At the r2SCAN+SOC level, orthorhombic Ti2CuAl intermetallic (space group #47) shows an atomic volume of 15.0 A^3/atom.
According to sX-LDA, wurtzite CdTe (space group P63mc) (+0.5% uniaxial strain along [0001]) has an atomic volume of 34.0 A^3/atom. In the lab, unstrained CdTe (F-43m) shows a volume of 34.01 Å³/atom (diffraction).
At the DFT-r2SCAN level, monoclinic Cd3In2GaP3Se3 (space group #8) (+0.8% biaxial strain in the (010) plane) shows an atomic volume of 26.3 A^3/atom.
According to DFT (LDA), tetragonal yttrium gallium nitride (YGaN2) (space group #115) (+0.5% uniaxial strain along [100]) has an atomic volume of 14.1 A^3/atom.
According to PET-OMAD-S (machine-learned potential), rhombohedral CdAlSbS (space group #160) has an atomic volume of 26.8 A^3/atom.
According to DFT-HSE06, tetragonal VPt2Ag intermetallic (space group #123) has an atomic volume of 15.0 A^3/atom.
At the DFT-HSE06 level, orthorhombic Sr2Ru4Ge2AsP (space group #38) shows an atomic volume of 18.6 A^3/atom.
At the WC level, tetragonal In5P2As3 (space group #119) shows an atomic volume of 27.4 A^3/atom.
According to DFT-r2SCAN, TiAgBr6 (space group P-1) has an atomic volume of 31.4 A^3/atom.
At the DFT-HSE06 level, trigonal KCdSbCl6 (space group #149) (-3% biaxial strain in the (0001) plane) shows an atomic volume of 31.3 A^3/atom.
According to DFT-r2SCAN, tetragonal WPtNi intermetallic (space group #129) has an atomic volume of 14.0 A^3/atom.
According to PET-OMAD-S (machine-learned potential), rhombohedral lanthanum scandate (LaScO3) (space group #161) (remark: doubtful) has an atomic volume of 13.4 A^3/atom. As measured, LaScO3 (Pnma) has a volume of 13.31 Å³/atom (diffraction).
At the DFT-HSE06 level, hexagonal LaPdGa intermetallic (space group #187) shows an atomic volume of 23.1 A^3/atom.
According to DFT-r2SCAN, Cs2RbMg3H9 (space group R-3m) has an atomic volume of 16.1 A^3/atom.
According to PET-OMAD-S (machine-learned potential), tetragonal AuAg2In intermetallic (space group #139) has an atomic volume of 17.8 A^3/atom.
According to DFT-r2SCAN, wurtzite boron phosphide (+0.8% uniaxial strain along [11-20]) has an atomic volume of 11.7 A^3/atom. Experimentally, unstrained BP (F-43m) has a volume of 11.77 Å³/atom (diffraction).